Calculated properties

## monoclinic Ge3Si3N8 in Pm, no. 6
HSE06 results
computed Eg^dir: 4.959 eV

## rhombohedral LuSeF in R-3m, no. 166
HSE06@PBE results
computed Eg^dir: 3.635 eV

## alpha-Al2O3
r²SCAN results
computed Eg^dir: 6.734 eV
experiment: band gap = 9.0 eV

## tetragonal HfGeO4 in P-4m2, no. 115
HSE06 results
computed Eg^dir: 2.762 eV

## zinc-blende BP, -0.5% uniaxial strain along [111]
PBE results
computed Eg^dir: 3.368 eV
experiment: BP (F-43m): smallest direct gap = 4.25 eV (film, photo- and electroreflectance)

## trigonal Sc2AlN3 in P-3m1, no. 164
HSEsol results
computed Eg^dir: 2.999 eV

## SiC in P3m1
HSE06@PBE results
computed Eg^dir: 3.920 eV
experiment: SiC (cubic, F-43m): smallest direct gap = 6.0 eV (300 K)

## InGa4ScN6 in Cm
PBEsol results
computed Eg^dir: 1.604 eV

## tetragonal LiAlSn2P4 in I-4, no. 82, at 1.5 GPa
HSE06@PBE results
computed Eg^dir: 1.943 eV

## h-BN in P63/mmc, no. 194
PBE0 results
computed Eg^dir: 5.526 eV
experiment: BN (hexagonal (layered), P63/mmc): smallest direct gap = 6.42 eV (film, 300 K, photocurrent excitation spectroscopy)

## 3R-WS2 in R3m, at 0.5 GPa
PBE+D3(BJ) results
computed Eg^dir: 1.941 eV
experiment: WS2 (3R, R3m) at ambient pressure: smallest direct gap = 2.06 eV (77 K, A exciton transition energy, exciton binding not added)

## trigonal Ga3AlN4 in P3m1, no. 156
GW (G0W0@PBEsol) results
computed Eg^dir: 3.351 eV
experiment: Ga3AlN4 (alloy, P63mc): band gap = 3.95 eV (film, 106 nm, 300 K, spectroscopic ellipsometry)

## alpha-quartz SiO2
PBE results
computed Eg^dir: 5.922 eV
experiment: SiO2 (P42/mnm): optical gap = 8.75 eV (single crystal, 290 K, optical absorption threshold)

## Ga7Te10 in R32, at 6 GPa
HSE06@PBE results
computed Eg^dir: 1.505 eV

## Sn2SO5 in C2/m
PBEsol results
computed Eg^dir: 2.733 eV

## orthorhombic Ga4PAs3 in Pmm2, no. 25
PBE0@PBE results
computed Eg^dir: 2.264 eV
experiment: Ga4PAs3 (alloy, F-43m): band gap = 1.72 eV (film, photoluminescence)

## orthorhombic TlGaSeTe in Fmmm, no. 69
HSE06@PBE results
computed Eg^dir: 0.639 eV

## CoAl in P213
r²SCAN results
remark: doubtful: the gap is so narrow that the bands may be crossed or inverted
computed Eg^dir: 0.052 eV

## alpha-GeTe in R3m
LDA results
computed Eg^dir: 0.520 eV

## AlB3N4 in Imm2
HSE06@PBE results
computed Eg^dir: 4.592 eV

## trigonal InGaAlP3 in P3m1, no. 156, on the lattice of InGaAlAs3
HSE06 results
computed Eg^dir: 1.265 eV

## rhombohedral Ga4Se3S in R3m, no. 160, -1.6% biaxial strain in the (0001) plane
BLYP+D3(BJ) results
computed Eg^dir: 0.883 eV

## orthorhombic Pb2ScNbO6 in Pmm2, no. 25
HSE06 results
computed Eg^dir: 3.418 eV
experiment: Pb2ScNbO6 (alloy, Pm-3m): band gap = 3.2 eV (optical absorption edge)

## rhombohedral MgBi2HfO6 in R3, no. 146
PBE results
computed Eg^dir: 3.219 eV